Simulation summary

| compound | symmetry | case | method | remark | result | experimental value |
|---|---|---|---|---|---|---|
| iridium | R-3m | - | r²SCAN | - | electronic density of states near the Fermi level (within about 0.2 eV) 1.016 states/eV per atom; ⟨v_F⟩ 5.607 10⁵ m/s; free-carrier plasma energy averaged over all directions 8.513 eV; intraband plasma energy for polarisation parallel to the basal plane 8.957 eV; ω_p ∥ c 7.549 eV; direction-averaged resistivity scaling figure of merit (ρ_0λ) 4.664 10⁻¹⁶ Ω m² | Ir (Fm-3m): product of resistivity and mean free path = 3.8 10⁻¹⁶ Ω m² (film, 295 K, by Fuchs' model, Fuchs-Sondheimer fit of resistivity against thickness) |
| BiNO2F6 | Cmmm | - | r2SCAN+D3(BJ) | - | lowest optical phonon frequency at Γ (imaginary shown as negative) -36.88 cm^-1 | - |
| ordered Si0.5Sn0.5O2 | P21/c | - | r²SCAN | - | average volume per atom 9.8 Å³ per atom | - |
| TiSi2C3 | P3m1 | -1% axial strain in the [0001] direction | GW (G0W0 from r2SCAN) | - | computed VBM–CBM gap 1.86 eV | - |
| BaSrInAsO6 | F-43m | - | QSGW | - | computed direct band gap 3.200 eV | - |
| ReAlPb | P4/nmm | - | PET-OMAD-S (machine-learned potential) | - | lowest optical phonon frequency at Γ (imaginary shown as negative) 43.76 cm^-1 | - |
| ordered Sn0.25Ge0.75O | R3 | - | HSE06 | - | computed VBM–CBM gap 2.56 eV | - |
| RbScPH | P63mc | - | r²SCAN | without LO-TO splitting | highest phonon wavenumber at q = 0 (without LO–TO splitting) 1387 cm^-1 | - |
| MgBeHg2S4 | I-42m | - | r²SCAN | without LO-TO splitting | highest phonon wavenumber at q = 0 (without LO–TO splitting) 478 cm^-1 | - |
| SrMgZn2Ge2 | P-3m1 | - | r²SCAN | - | average volume per atom 20.8 Å³ per atom | - |
| BaZn3Al4 | P4/mmm | on the lattice of CaZn3Al4 | HSE06 | - | electronic density of states near the Fermi level (within about 0.2 eV) 0.304 states/eV per atom | - |
| BaSrCdAs2 | Cmc21 | -1% biaxial strain parallel to (001) | r²SCAN | - | elastic strain energy 1.719 meV/atom; mean in-plane stress σ_∥ (positive = tensile) -0.908 GPa | - |
| TiTa2Mo5 | I4/mmm | - | HISS+SOC | doubtful: the average over energy may be far from the value at the Fermi level itself, and can even change the other way | electronic density of states near the Fermi level (within about 0.2 eV) 0.677 states/eV per atom | - |
| W2S3O3 | C2/m | - | r²SCAN | - | electronic density of states near the Fermi level (within about 0.4 eV) 0.133 states/eV per atom; ω_max(Γ) of the simulation cell 846.0 cm^-1 | - |
| Pt2IrAg | Pmmm | - | rSCAN | doubtful: it includes the strain energy of another functional's geometry | formation enthalpy 0.14 eV/atom | - |
| V3W5 | Im-3m | +0.75% biaxial strain in the (110) plane | HSE06 | - | computed VBM–CBM gap 0.00 eV | - |
| In2Al3N5 | R3m | at 15 GPa | r²SCAN | without LO-TO splitting | highest phonon wavenumber at q = 0 (without LO–TO splitting) 922 cm^-1 | - |
| indium oxyfluoride | P21/c | - | r²SCAN | - | formation enthalpy -2.26 eV/atom | - |
| Ni3Sn4 | C2/m | +3.6% [010]/[100] shear strain | PET-OMat-S (machine-learned potential) | - | lowest optical phonon frequency at Γ (imaginary shown as negative) 93.20 cm^-1 | - |
| Y4AgIn | P4/mmm | - | r²SCAN | - | lattice constant a 3.583 Å; cell length c 13.19 Å; calculated density 5.671 g/cm3; avg. NN distance r_NN 3.204 Å | - |
| Ba4MgAl | P4/mmm | in the unit cell of Ba4MgIn | HSE06 | without LO-TO splitting | highest phonon wavenumber at q = 0 (without LO–TO splitting) 157 cm^-1 | - |
| PbCd4Se5 | Imm2 | - | PBEsol | - | harmonic mean of the directional hole effective masses 2.336 m_0; ω_max(Γ) of the simulation cell 187.4 cm^-1 | - |
| Cs2NbF4 | I4/mmm | - | PBEsol | - | formation enthalpy -2.28 eV/atom | - |
| KLi2Sb | R3m | - | PBEsol | - | compression modulus 18 GPa | - |